Calculated properties

[SevenNet-0+D3(BJ) (machine-learned potential)] Ti3Lu4O12 in R-3, rhombohedral, biaxial ε_∥ = -2%, (0001) plane: ΔE vs. the undeformed cell = 10.19 meV/atom, average of the two in-plane principal stresses (tension taken as positive) = -7.419 GPa
[HSE] ordered Sn0.375Si0.625 in Cmm2, orthorhombic, uniaxially strained by +2% along [100], zero transverse strain: calculated minimum direct band gap = 0.409 eV
[rSCAN] Co6WTa in P-6m2, hexagonal, biaxial ε_∥ = +1.5%, (0001) plane: calculated band gap = 0.00 eV
[GGA-PBE] ZnO, uniaxially strained by +0.5% along [0001]: ΔE vs. the undeformed cell = 0.111 meV/atom, uniaxial stress (tension positive) = 0.706 GPa
[GGA-PBE] rock-salt MgSe in Fm-3m, cubic (remark: without LO-TO splitting): maximum zone-center phonon frequency (no LO-TO splitting) = 174 cm^-1
[GW (G0W0 from LDA)] TiSiO4 in Cmmm, orthorhombic, biaxial ε_∥ = +0.8%, (001) plane: calculated band gap = 2.78 eV
[GGA-PBE] Al2BiTiO6 in R3, rhombohedral, fixed TiBiFe2O6 cell: near-Fermi-level density of states (DOS, window half-width ≈ 0.2 eV) = 0.556 states/eV per atom, electron spin polarization in an energy window around E_F = 99.98 %, highest spin moment of any atom = 0.751 μ_B
[GGA-PBE] CoRhNiAl3 in P4mm, on the lattice of IrRhNiAl3: total magnetic moment per atom = 0.10 μB/atom
[GGA-PBE] Al2Ta5C3 in R-3m, rhombohedral, biaxial ε_∥ = -1%, (0001) plane: near-Fermi-level density of states (DOS, window half-width ≈ 0.2 eV) = 0.170 states/eV per atom, ΔE vs. the undeformed cell = 3.903 meV/atom, average of the two in-plane principal stresses (tension taken as positive) = -4.637 GPa
[GGA-PBEsol] Pt3IrSi4 in Pm, monoclinic, uniaxially strained by -2% along [001]: unit cell dimension a = 5.485 Å, b-axis length = 3.629 Å, lattice parameter c = 5.830 Å, theoretical density = 12.73 g cm⁻³, mean nearest-neighbour (NN) spacing = 2.404 Å, minimum first-shell distance around Ir = 2.391 Å
[r²SCAN] Pt4GeSi3 in P21: E_f = -0.63 eV/atom
[GGA-PBEsol] RbCs5I6 in P-3m1, trigonal: lowest optical-branch frequency at the BZ center (negative for an imaginary mode) = 17.98 cm^-1, average high-frequency dielectric constant = 2.877
[PW91] rock-salt TiC in Fm-3m, cubic: D(E_F) = 0.148 states/eV per atom
[PBE+D3(BJ)] ordered AuBr0.5I0.5 in Amm2, orthorhombic, biaxial ε_∥ = +1%, (010) plane: longest I bond length in the first coordination shell = 2.686 Å, ε_zz (z normal to the (010) plane) = -0.282 %
[PBE0@PBE] InAgSTe in C2, monoclinic, I212121-type ordering: calculated band gap = 1.64 eV
[GGA-PBE] fcc CoH: theoretical density = 7.861 g cm⁻³, mean nearest-neighbour (NN) spacing = 1.850 Å, unit cell dimension a = 3.700 Å, mean bond length between the Co site and its 6 nearest neighbours = 1.850 Å [experiment: a = 3.712 Å (powder, 95 K, neutron diffraction)]